DFT results

compound  space group  system  method  remark  result  observed
Sr3GeO  Pnma  (100) surface, 10.6 Å film  PBEsol  doubtful: the gap is so narrow that the bands may be crossed or inverted  calculated E_gap 0.04 eV  -
As1 Cr1 Se1  P213  neutral V_Cr, relative to the pure elements, supercell of 24 atoms  SevenNet-l3i5 (machine-learned potential)  -  formation energy E_f 2.09 eV  -
CaNi4O8  R-3m  -  MGGAC  -  maximum site-projected spin moment 1.693 μB  -
Ag3 Au4 La2  -  (001)-oriented slab, film thickness ~7 Å, plane indexed on the ordered lattice, Zn replacing the outermost Au atoms  PBEsol  -  electron work function 3.67 eV  -
phenacite-type Zn2GeO4  -  -  r²SCAN+D3(BJ)-ATM  -  mean high-frequency relative permittivity 3.295; zero-frequency electronic refractive index (directional average) 1.815; birefringence n_∥ − n_⊥ relative to the optic axis 0.035  refractive index 1.769 (hexagonal, at 589 nm, in the basal plane)
(100) Mg4 Ni1 O5 surface  C2/m  12.8 Å thin film  r²SCAN+rVV10  doubtful  electron work function 4.25 eV  -
Br2 Cl4 Ge1 Rb2  I4/mmm  Te_Cl, 1 out of 16  PET-OMat-S (machine-learned potential)  -  substitutional energy 2.75 eV  -
(10-10) As1 Os1 Zr1 surface  P-62m  17.0 Å thin film  HSE06  -  average DOS within approximately ±0.2 eV of the Fermi level 0.377 states/eV per atom  -
PtNiGe2  P21/m  Au substituting for Pt, 25% Au  HISS  -  average DOS within approximately ±0.4 eV of the Fermi level 0.246 states/eV per atom  -
(101) Co1 Mg2 Sc2 surface  I4/mmm  12.3 Å thin film  PBEsol+SOC  -  average DOS within approximately ±0.2 eV of the Fermi level 0.779 states/eV per atom; maximum site-projected spin moment 0.518 μB; highest atom-resolved orbital moment m_L in absolute value 0.022 μB  -
(10-10) Co3 Fe2 Ga1 surface  P-3m1  6.9 Å thin film  PBEsol  doubtful  spin polarisation near the Fermi level -37.55 %  -
PbCdOCl2  P21/c  (010) surface, 18.1 Å film  PBEsol  -  E_vac − E_CBM 3.64 eV  -
Na2PtI6  R-3  sheet, 2 layers  r²SCAN+D3(BJ)  -  valence band maximum below the vacuum level 6.55 eV  -
Pt1 Ru1 Sc1 Sn1  I-4m2  Sb_Sn, 1 out of 8  HSE06  -  average DOS within approximately ±0.4 eV of the Fermi level 0.224 states/eV per atom  -
(010) H1 N1 Sr1 surface  Pnma  9.7 Å thin film  HSE06  doubtful: it includes the strain energy of another functional's geometry  surface energy γ 0.80 J m⁻²  -
Rb2KInF6  I4/m  -  HSE06  -  lattice parameter a 6.420 Å; unit cell dimension c 9.313 Å  a = 6.421, c = 9.101 Å (270 K, diffraction)
Cu2GeSe3  Cmc21  (010) surface, 10.1 Å film  HSE06  -  surface energy γ 0.24 J m⁻²  -
(101) Fe2 Ir3 Zn1 surface  P4/mmm  10.4 Å thin film  HSE06  doubtful  electron work function 4.50 eV  -
Ag1 Au1 Cu2  Pmmm  neutral Cu_Ag, relative to the pure elements, supercell of 32 atoms  optPBE-vdW  doubtful: it includes the strain energy of another functional's geometry  formation energy E_f -0.21 eV  -
(001) Co1 Cu8 surface  I4/mmm  7.1 Å thin film  HSE12s  -  calculated E_gap 0.00 eV  -
LaY3Sb3Bi  Immm  -  HSE06  doubtful: it includes the strain energy of another functional's geometry  E_f -1.35 eV atom⁻¹  -
(11-20) Sn2 Sr1 Te3 surface  P-3m1  11.3 Å thin film  HSE06  -  E_vac − E_CBM 3.41 eV  -
(110) Fe1 Mn1 Sn1 Ta1 surface  F-43m  8.6 Å thin film  r²SCAN+rVV10  -  calculated E_gap 0.00 eV  -
La2WMoC3  Cm  -  PET-OMAD-S (machine-learned potential)  -  V/N 16.2 Å³ per atom  -
Pd5 Se1 Zn1  P4/mmm  Cl_Se, 1 out of 4  PBEsol  -  substitutional energy 1.76 eV  -
Ca1 Gd2 O4  Fd-3m  P_O, 1 out of 16  PBEsol  -  net μ_spin per cell 57 μB; maximum site-projected spin moment 6.856 μB  -
Bi2 Ir1 Sc4  I4/mcm  -  PBEsol  -  lowest ω_opt(Γ) (< 0 if imaginary) 59.27 cm^-1  -
Mo2 Nb1 W3  P4/mmm  neutral V_Mo, relative to the pure elements, supercell of 24 atoms  HSE06  doubtful: it includes the strain energy of another functional's geometry  formation energy E_f 4.19 eV  -
TiVO4  Pmma  (100) surface, 3.8 Å film  r²SCAN+D3(BJ)-ATM  -  magnetization M 0.17 μB per atom  -
Hg1 La1 Pd1  P31m  -  HSEsol  -  average DOS within approximately ±0.4 eV of the Fermi level 0.557 states/eV per atom  -
Ge1 Li4 S6 Si1  Cm  -  r2SCAN  -  orientationally averaged effective hole mass (harmonic average) 1.035 m_e; median photon energy hν for optical transitions 7.290 eV; Li2GeS3–Li2SiS3 mixing energy (Imm2 endmembers as reference) -1.012 meV atom⁻¹  -
Ni6GaAl5  Cmmm  neutral Al vacancy (site 2 of 3), 36-atom cell  r2SCAN  -  average DOS within approximately ±0.4 eV of the Fermi level 0.492 states/eV per atom  -